Computed values

When Ca3Ag3P2As (P-6) is calculated with PET-OMat-S (machine-learned potential), the bulk elastic modulus is 64 GPa.

When WN (P63mc) is calculated with MACE-MPA-0 (machine-learned potential), the bulk elastic modulus is 223 GPa. In the lab, WN (P-6m2) shows a bulk modulus of 383 GPa.

We ran r2SCAN on TiGe (Fm-3m) and found that its bulk elastic modulus is 118 GPa.

We ran SevenNet-l3i5 (machine-learned potential) on Ba3Ti2SnO9 (Cmm2) and found that its bulk elastic modulus is 126 GPa.

When zinc-blende SnC is calculated with PBEsol, the bulk elastic modulus is 136 GPa.

When YSi2TaO8 (I-4m2) is calculated with PBE, the bulk elastic modulus is 200 GPa.

We ran GFN1-xTB (tight binding) on AlGa2As3 (P3m1) and found that its bulk elastic modulus is 58 GPa.

We ran MACE-MPA-0 (machine-learned potential) on PtSi (Fm-3m) and found that its bulk elastic modulus is 132 GPa.

When Fe2CoPtNi8 (Amm2) is calculated with PET-OMat-S (machine-learned potential), the bulk elastic modulus is 190 GPa.

When MgSnSe2 (P4/mmm) is calculated with PBE, the bulk elastic modulus is 53 GPa.

We ran PBEsol+D3 on CaCdBr4 (C2/m) (on the lattice of CaCdCl4) and found that its bulk elastic modulus is 66 GPa.

We ran PET-OMat-S+D3(BJ) (machine-learned potential) on Ga2AlBAs4 (Pm) and found that its bulk elastic modulus is 78 GPa.

We ran PBEsol on Mn4N (Pm-3m) (remark: doubtful) and found that its bulk elastic modulus is 254 GPa.

We ran PBE on Ag (Fm-3m) and found that its bulk elastic modulus is 92 GPa. In experiments on it, the bulk modulus is 103.6 GPa.

We ran PET-OMat-S (machine-learned potential) on RuCoNiSi6 (Imm2) and found that its bulk elastic modulus is 163 GPa.

When TiVCo2 (Pmm2) is calculated with SevenNet-0 (machine-learned potential), the bulk elastic modulus is 155 GPa.